Simulation summary

AlGa3P4 (P-43m, #215) by MS2 → cell volume per atom 20.7 Å³ per atom
MgZnO2 (Cm), N substituting for O (site 5 of 6), 16.7% N by PBE → total spin magnetic moment of the cell 1 Bohr magnetons, maximum site-projected spin moment 0.544 Bohr magnetons
PtSnS (P213), (001) surface, 12.2 Å film by HSE06 → computed electronic band gap 0.37 eV
AuCuFe2Bi2, (001)-oriented film, about 8 Å thick by PBEsol → average DOS within approximately ±0.2 eV of the Fermi level 1.121 states/eV per atom, near-E_F spin polarization -68.46 %, maximum site-projected spin moment 2.721 Bohr magnetons
hcp aluminum (P6_3/mmc, #194), O(i)× center, 36-atom cell, from the pure elements by PBEsol → E_f -3.49 eV
TaSi3C4 (P3m1), neutral C interstitial, 32-atom cell by PBE → average DOS within approximately ±0.4 eV of the Fermi level 0.195 states/eV per atom
SrTiO3 (P4/mmm), Bi substituting for Ti, under -0.75% of biaxial strain in the (001) plane, 1 in 8 by optB88-vdW → computed largest energy gap near the Fermi level 1.745 eV, computed HOMO-LUMO gap 0.000 eV [expt.: undoped SrTiO3 (Pm-3m): band gap 3.2 eV (powder, photoelectrochemical photocurrent spectrum)]
NaTiWO4 (P3m1, #156), atomically thin sheet, 2 layers by r²SCAN+D3(BJ) (remark: doubtful) → workfunction 6.79 eV